As measured, Fe0.25Pt0.75 (alloy, Fm-3m) has a saturation moment per atom of 0.94 μB (4.2 K, magnetization). With r²SCAN-L, we obtain for L12 FePt3 (space group Pm-3m) (remark: in its own antiferromagnetic order) a net magnetization of 0.0 μB/atom.
With HSE06+D3, we obtain for half-Heusler GdPdBi a mean atomic volume of 24 Å³ per atom.
Measurements on MnS (F-43m) find a volume of 21.95 Å³/atom (diffraction). With PBE+U, we obtain for β-MnS (space group F-43m) a mean atomic volume of 23 Å³ per atom.
In the lab, Ag2MoO4 (Fd-3m) shows a = 9.28 Å (H1_1 (spinel type), diffraction). Calculations on β-Ag2MoO4 with PBE+D3 (remark: D3 may have made this false) yield a lattice parameter along the a axis of 9.317 Å.